DFT results

Within MS1, neutral antisite Sn on the Pt sublattice in TaSn₂Pt₂Se₁₀ (P3̄m1, no. 164) (cell size N_atoms = 45) is found to have an electronic DOS in a window of about ±0.4 eV centered on the Fermi energy of 0.183 states/eV per atom. The (101̄0) surface plane of Sc₃Pt₂ (P3̄m1, no. 164) (3.9 Å thick film) was studied in DFT-PBEsol, where its electronic DOS in a window of about ±0.2 eV centered on the Fermi energy equals 1.247 states/eV per atom. An isolated sheet of VSe₂H was studied in hybrid DFT (HSE06), where its IP equals 6.4 eV. The (110) surface plane of CoNi₄Al₅ (C2/m, no. 12) (7.6 Å thick film) was studied in PET-OMat-S (machine-learned potential), where its γ_surf equals 1.9 J m-2. CrPt5 (Cmmm) was studied in HISS, where its electronic DOS in a window of about ±0.2 eV centered on the Fermi energy equals 0.405 states/eV per atom, its DOS spin polarization near E_F equals 14.82 % and its maximum spin magnetic moment on a single atom equals 3.430 Bohr magnetons. Within DFT-PBEsol, the (010) surface plane of HgZnSe₂ (Cm, no. 8) (8.3 Å thick film) is found to have an IP of 5.5 eV. A neutral Pt vacancy defect (next to 3 Se and 3 Te) in PtSeTe (C2/m, no. 12) (cell size N_atoms = 36) was studied in r2SCAN-L, where its electronic DOS in a window of about ±0.4 eV centered on the Fermi energy equals 0.330 states/eV per atom. Within AM05, the (100) surface plane of YNbN₂ (Pnma, no. 62) (8.4 Å thick film) is found to have an electron affinity χ of 3.4 eV. Within MS-B86bl, Sn-site Cu (site 2 of 2) in Sn₃Sb₂Se₆ (P3̄1m, no. 162) (site fraction 1/9) (remark: doubtful) is found to have an electronic DOS in a window of about ±0.4 eV centered on the Fermi energy of 0.194 states/eV per atom. The (10-10) surface of Y6FeSn2 (P-62m) (13.9 Å film) was studied in DFT-PBEsol, where its electronic DOS in a window of about ±0.2 eV centered on the Fermi energy equals 1.008 states/eV per atom, its DOS spin polarization near E_F equals 1.78 % and its maximum spin magnetic moment on a single atom equals 1.228 Bohr magnetons. Within HSE12s, Zr₄Zn₂O (P1̄, no. 2) is found to have a cell volume per atom of 18 Å3/atom. Within DFT (r2SCAN), the (010) surface plane of MgCdZnTe₃ (Cm, no. 8) (6.7 Å thick film) is found to have a γ_surf of 0.3 J m-2. Sr₃Pd₂Al₉ (Immm, no. 71) was studied in DFT-PBEsol, where its E_form equals -0.4 eV atom⁻¹. Mg substituting for Sn in NiAs-type SnCu (P63/mmc) (1 in 16) was studied in PET-OMat-S (machine-learned potential), where its substitution energy E_sub equals -0.2 eV. The neutral He interstitial in La₃MnGaSe₇ (P6₃, no. 173) (24-atom supercell, referenced to the pure elements) was studied in hybrid DFT (HSE06) (remark: not the ground state; doubtful: it includes the strain energy of another functional's geometry), where its formation energy E_f equals 0.9 eV. A (0001) film of AcAt3 (about 12 Å thick, with Cl for the outermost At) was studied in sX-LDA, where its electron affinity χ equals 2.9 eV. Within HSEsol, a neutral Ga vacancy defect in Ti₂GaGe₃ (Amm2, no. 38) (cell size N_atoms = 54) is found to have an electronic DOS in a window of about ±0.4 eV centered on the Fermi energy of 0.307 states/eV per atom. Experiment gives Sr2Sb (I4/mmm) a = 5.002, c = 17.405 Å (diffraction). Within DFT (r2SCAN), Sr₂Sb (I4/mmm, no. 139) is found to have an a-axis lattice constant of 5.051 Å and a c lattice constant of 17.80 Å. The (101̄0) surface plane of Mg₂PdGa₃ (P6₃/mmc, no. 194) (13.6 Å thick film) was studied in DFT-PBEsol, where its work function equals 3.9 eV. Within DFT-PBEsol, the neutral O interstitial in Zn₃Se₂Te (P3m1, no. 156) (48-atom supercell, referenced to the pure elements) is found to have a formation energy E_f of -0.4 eV. Al substituting for Mo in a sheet of NbMoS4 (under +4% of biaxial strain in its plane, 25% Al) was studied in DFT-PBEsol, where its work function equals 6.1 eV. Within HISS, a thin (110)-oriented layer of WIr₃Co₂ (≈8-Å-thick layer, indices in the ordered crystal's lattice basis) (remark: doubtful: the run may have ended in a false, metastable or unconverged electronic or spin state) is found to have an electronic DOS in a window of about ±0.2 eV centered on the Fermi energy of 0.342 states/eV per atom, a DOS spin polarization near E_F of 10.52 % and a maximum spin magnetic moment on a single atom of 2.488 Bohr magnetons. Within DFT (r2SCAN), Si-site Sn in Ti₂Mn₂Ir₂GaSi (P4̄m2, no. 115) (site fraction 1/4) is found to have an electronic DOS in a window of about ±0.4 eV centered on the Fermi energy of 0.417 states/eV per atom, a DOS spin polarization near E_F of -58.91 %, a total magnetic moment per cell of 3.67 Bohr magnetons and a maximum spin magnetic moment on a single atom of 1.189 Bohr magnetons. Within DFT-PBEsol, Ba₆Al₂Sb₄SO₁₇ (C2/m, no. 12) is found to have an electronic DOS in a window of about ±0.4 eV centered on the Fermi energy of 0.068 states/eV per atom.